Computed values

compound	space group	case	experiment	theory	remark	result
Cr3CoTe8	C2/m	sheet, 1 layer	-	rVV10	-	mean density of states in a window of roughly ±0.2 eV centred on EF 0.686 states/eV per atom; spin polarization near EF 41.00 %; maximum atom-resolved spin moment 2.701 μB
Ni4Pd	I4/mmm, #139	-	-	r2SCAN meta-GGA	-	lowest Γ-point phonon frequency excluding acoustic modes (imaginary reported as negative) 107.9 cm-1
AsGa3In2P4	Cm, #8	neutral vacant In site (next to 4 P), 30-atom cell	-	DFT-LDA	-	calculated largest energy gap near the Fermi level 0.607 eV; calculated electronic gap between occupied and empty levels 0.000 eV
Ca4Te3Se	Pm-3m	neutral Te-on-Se antisite, 32-atom cell	-	HSE06 hybrid DFT	-	average outward breathing displacement of the defect's nearest neighbours 0.103 Å; displacement d_max of the most displaced host atom 0.103 Å
CaSb3	C2/m, #12	neutral vacant Ca site, 32-atom cell	-	r2SCAN+D3(BJ)-ATM	-	mean density of states in a window of roughly ±0.4 eV centred on EF 0.263 states/eV per atom
Au3La3Mg2Sn	Amm2, #38	Ag substitutional on Mg, 1 in 8	-	PET-MAD-S 1.6 (machine-learned potential)	-	energy of substitution 0.43 eV
(10-11) Br2Zr surface	R-3, #148	14.5 Å film	-	HSEsol+SOC	doubtful: the cells may differ in a second way, such as a distortion that only some of them made, so their differences needn't come from the stated change	calculated band gap 0.72 eV
La5NbO12Ta	C2, #5	-	-	PBEsol+DMFT	-	calculated band gap 0.00 eV
Nb2Pt3S6Se4	P3m1, #156	-	-	HSE06+D3(BJ)	-	mean density of states in a window of roughly ±0.4 eV centred on EF 0.226 states/eV per atom
(100) Fe4Ge2Yb surface	P42/mnm, #136	3.5 Å film	-	r2SCAN meta-GGA	4f moments left out	magnetization M 1.28 μB per atom
(110) Al4PtRh3 surface	P4/mmm, #123	8.3 Å film	-	DFT (PBEsol)	-	E_surf 1.93 J/m²
(010) AlHfRh surface	Pnma, #62	8.5 Å film	-	r2SCAN meta-GGA	-	mean density of states in a window of roughly ±0.2 eV centred on EF 0.528 states/eV per atom
GeNb2Ni2Si	P4mm, #99	-	-	r2SCAN meta-GGA	-	cell parameter a 3.584 Å; c-axis lattice parameter 6.475 Å
Co3FeIr4	C2/m, #12	Ni substitutional on Ir, 1 in 16	-	HSE06 hybrid DFT	-	mean density of states in a window of roughly ±0.4 eV centred on EF 0.529 states/eV per atom; spin polarization near EF 2.55 %; net spin magnetization integrated over the cell 49.34 μB; maximum atom-resolved spin moment 3.541 μB
S3Se7Sn3Zr2	Cm, #8	freestanding sheet, 1 layer	-	DFT-LDA	doubtful: it includes the strain energy of another functional's geometry	E_form -0.70 eV/atom
CaInF6	Fm-3m	(001) surface, 12.9 Å film	-	HSE06 hybrid DFT	-	mean density of states in a window of roughly ±0.2 eV centred on EF 1.438 states/eV per atom
HfSnPtS2Se4	Cm	-	-	r2SCAN+D3(BJ)	-	average nearest-neighbor distance around Sn (CN = 6) 2.650 Å; average nearest-neighbor distance around Hf (CN = 6) 2.625 Å
Se4WZn	Pnc2, #30	-	-	r2SCAN meta-GGA	-	mean density of states in a window of roughly ±0.4 eV centred on EF 0.357 states/eV per atom
Na2PbMnCl6	R3	-	-	HSE06 hybrid DFT	-	calculated largest energy gap near the Fermi level 4.521 eV; calculated electronic gap between occupied and empty levels 4.521 eV; maximum atom-resolved spin moment 4.630 μB
(11-20) CdSTe2Zn2 surface	P3m1, #156	4.2 Å film	-	HSE12	-	calculated lowest direct bandgap 3.429 eV
ZnIr2Sn2	P-3m1	(11-20) surface, 8.7 Å film	-	r2SCAN+rVV10	-	E_vac − EF 4.78 eV
(100) AlCoNb surface	Pnma, #62	12.1 Å film	-	r2SCAN+rVV10	-	mean density of states in a window of roughly ±0.2 eV centred on EF 0.848 states/eV per atom
NbSe6Te2W3	Pm, #6	neutral Li in an interstitial position, 24-atom cell, from the pure elements	-	SevenNet-0 (machine-learned potential)	doubtful: it includes the strain energy of another functional's geometry	formation energy -0.72 eV
Al6CuTa	P4/mmm, #123	-	-	rMS-RPBEl	-	mean density of states in a window of roughly ±0.4 eV centred on EF 0.505 states/eV per atom
orthorhombic FeSi2	-	Cl substitutional on Fe (site 2 of 2), 1 in 16	-	r2SCAN meta-GGA	-	cell parameter a 10.04 Å; lattice constant b 7.757 Å; c-axis lattice parameter 7.802 Å; average distance from the impurity site to the 8 nearest atoms 2.665 Å; atomic volume change ΔΩ/Ω0 3.572 %
Mg2NiBr6	C2/m	sheet, 1 layer	-	PBEsol+DMFT	-	largest long-lived d-shell local moment in the paramagnetic state 1.884 μB; maximum equal-time d-shell moment 1.916 μB
W2Zr	P63/mmc, #194	-	W2Zr (Fd-3m): volume = 18.51 Å³/atom (diffraction)	DFT (PBEsol)	-	V/N 18.2 Å³ per atom
LiTcF6	Fm-3m	neutral F vacancy, 32-atom cell, from the pure elements	-	r2SCAN meta-GGA	-	formation energy 3.95 eV
Ir2Co	C2/m	(100) surface, 18.6 Å film	-	r2SCAN meta-GGA	-	magnetization M 0.91 μB per atom
(010) NbPdSi surface	Pnma, #62	3.7 Å film	-	r2SCAN meta-GGA	-	E_vac − EF 4.39 eV
monoclinic F6Na3Sc	-	-	a = 5.595 Å (single crystal, single-crystal X-ray diffraction, on the paper's own axes)	r2SCAN meta-GGA	-	cell parameter a 5.535 Å; lattice constant b 5.793 Å; c-axis lattice parameter 9.669 Å
AlAs2In2Sb	I-4m2, #119	Se substitutional on As, 1 in 10	-	HSE06 hybrid DFT	doubtful: it includes the strain energy of another functional's geometry	energy of substitution 0.49 eV